Computed values

DFT (PBEsol) run on lithium tantalum niobium oxide (Li2TaNbO6) in R3, no. 146, +2% biaxial strain in (0001), no Poisson relaxation (remark: doubtful: differences from other cells or methods may come from unequal k-meshes, smearings or other settings) finished: electron effective mass = 1.24 m0
GW (G0W0 from PBE) run on CuAu-ordered GaAlN2, biaxial ε∥ = +1%, (001) plane finished: calculated direct gap Eg,dir = 4.036 eV
MACE-MPA-0+D3(BJ) (machine-learned potential) run on SrTiO3 in P63/mmc, +2% uniaxial strain along [1-100] finished: atomic volume = 12 Å^3/atom [lab value: unstrained SrTiO3 (Pm-3m): volume 11.85 Å³/atom (diffraction)]
DFT (r2SCAN) run on aluminum monoxycarbide in Ima2, no. 46 (remark: doubtful: it includes the strain energy of another functional's geometry) finished: total energy with respect to the R3m-ordered phase = -74.25 meV atom⁻¹
WC run on alpha-tin in Fd-3m, no. 227 (remark: doubtful: it includes the strain energy of another functional's geometry) finished: energy relative to the β-Sn phase = 33.24 meV atom⁻¹
DFT (PBEsol) run on SnO2, sheet finished: IP = 8.4 eV
PET-OMat-S (machine-learned potential) run on B2 RuAl in Pm-3m finished: atomic volume = 14 Å^3/atom [lab value: volume 13.39 Å³/atom (diffraction)]
PBE+D3(BJ) run on 1T-titanium diselenide finished: atomic volume = 21 Å^3/atom [lab value: volume 21.60 Å³/atom (diffraction)]
PET-OMat-S (machine-learned potential) run on lithium palladium hydride (Li2PdH4) in I4/mmm, no. 139 finished: frequency of the lowest Γ-point optical mode (negative values denote imaginary frequencies) = 222.1 cm-1
hybrid DFT (HSE06) run on barium ruthenium tin oxide (Ba2RuSnO6) in P4/mmm, no. 123 finished: maximum local spin moment = 1.471 μ_B
DFT (PBE) run on L12 Pt3Ga finished: average DOS within approximately ±0.2 eV of the Fermi level = 0.702 states/eV per atom, ⟨vF⟩ = 3.365 10⁵ m/s, Hill shear modulus = 78.23 GPa, Young's modulus (Voigt–Reuss–Hill average) = 209.4 GPa, elastic constant C11 = 295.2 GPa, elastic constant C12 = 176.2 GPa
rev-vdW-DF2 run on strontium lanthanum carbide (SrLaC12) in P4/mmm, no. 123 finished: average DOS within approximately ±0.4 eV of the Fermi level = 0.645 states/eV per atom
PBE+D3(BJ) run on wurtzite CdTe in P63mc, -1% uniaxial strain along [0001] finished: calculated band gap = 0.8 eV [lab value: CdTe (wurtzite, P63mc): band gap 1.53 eV (nanostructure, micro-photoluminescence)]
MACE-MPA-0 (machine-learned potential) run on monoclinic Li2MnO3, biaxial ε∥ = +3%, (001) plane finished: atomic volume = 9 Å^3/atom [lab value: unstrained Li2MnO3 (C2/m): volume 8.24 Å³/atom (diffraction)]
DFT (PBE) run on zinc-blende SiGe, biaxial ε∥ = -2.25%, (001) plane finished: ΔE vs. the undeformed cell = 10.64 meV atom⁻¹, mean in-plane stress (negative in compression) = -3.541 GPa
PET-OMAD-S (machine-learned potential) run on wurtzite aluminum antimonide finished: frequency of the lowest Γ-point optical mode (negative values denote imaginary frequencies) = 47.96 cm-1